First-principles data

PBE gives chalcopyrite AgAlTe2 an average volume per atom of 31.4 Å³/atom. As measured, AgAlTe2 (I-42d) has a volume of 29.31 Å³/atom (diffraction). r²SCAN+rVV10 gives NaRh2GaP (space group I4mm) a formation energy of -0.69 eV/atom. r²SCAN+rVV10 predicts that BiIr2AsS2 (space group P21) has an average volume per atom of 17.9 Å³/atom. the RPA on formation and cohesion (on PBEsol's orbitals) predicts that ScGe (space group Cmcm) has an energy of formation from the elements within the RPA of -0.85 eV/atom and an E_coh (RPA) of 4.50 eV/atom.